Computed values

Crystal & Symmetry & System & Functional & Result & experiment \\
\hline
trigonal ordered In0.5Ga0.5P & No. 156 & - & r²SCAN & cell parameter a 4.001 angstrom; unit cell dimension c 6.621 angstrom & - \\
Bi2Sb2SeTe5 & - & arsenic replacing tellurium (AsTe) (next to 1 Bi and 2 Sb) in a sheet, 20% As-doped & r²SCAN & cell parameter a 4.146 angstrom; lattice parameter b 7.333 angstrom; vertical distance between the top and bottom atoms 7.778 angstrom; average distance from the impurity site to the 3 nearest atoms 2.770 angstrom; per-atom area change ΔA/A_0 -5.384 % & - \\
HfSTe & - & sheet & PBE & cell parameter a 3.792 angstrom; average distance from each atom to its closest neighbor 2.668 angstrom; vertical distance between the top and bottom atoms 3.217 angstrom; S–neighbour distance averaged over the 3 closest atoms 2.549 angstrom & - \\
lithium niobate-type TiFeO3 & - & - & PBE & cell parameter a 5.114 angstrom; unit cell dimension c 13.80 angstrom & a = 5.123, c = 13.76 Å (powder diffraction) \\
orthorhombic PtPdGeSi & No. 31 & - & PBE & cell parameter a 3.610 angstrom; lattice parameter b 5.742 angstrom; unit cell dimension c 6.155 angstrom; density 10.47 g/cm^3; average distance from each atom to its closest neighbor 2.492 angstrom; smallest interatomic separation 2.440 angstrom & - \\
tetragonal ordered Ga0.5Al0.5P & No. 115 & - & PBEsol & cell parameter a 3.859 angstrom; unit cell dimension c 5.451 angstrom & - \\
rhombohedral MgCdSn2O6 & No. 146 & niobium replacing tin (NbSn) (site 1 of 2), 1 out of 8 & r²SCAN & cell parameter a 5.401 angstrom; unit cell dimension c 14.42 angstrom; average distance from the impurity site to the 6 nearest atoms 2.024 angstrom; relative change in mean atomic volume 0.546 % & - \\
trigonal HfZr2CN2 & No. 156 & phosphorus replacing nitrogen (PN) (next to 3 Hf and 3 Zr), 12.5% P-doped & PBE & cell parameter a 3.309 angstrom; unit cell dimension c 8.108 angstrom; average distance from the impurity site to the 6 nearest atoms 2.463 angstrom; relative change in mean atomic volume 4.202 % & - \\